r²SCAN run on Co4FeTiSi2 (P4/mmm) finished: volume = 11.3 Å^3/atom
r2SCAN+rVV10 run on cadmium tellurate (CdTeO4) (I41md) finished: volume = 12.7 Å^3/atom
r²SCAN run on LaRh4Sn12 (Im-3) finished: volume = 24.4 Å^3/atom
r²SCAN run on NiPS (P41212) finished: volume = 16.0 Å^3/atom [measured: NiPS (P213): volume 14.16 Å³/atom (diffraction)]
r2SCAN0 run on LiBeCl3 (C2/m) finished: volume = 22.1 Å^3/atom
r2SCAN+U run on MnAg2O3 (R-3m) finished: volume = 13.8 Å^3/atom
r2SCAN+U run on CoBaSi2O6 (C2/c) finished: volume = 12.4 Å^3/atom
r2SCAN+U run on RbCoCrF6 (F-43m) finished: volume = 14.1 Å^3/atom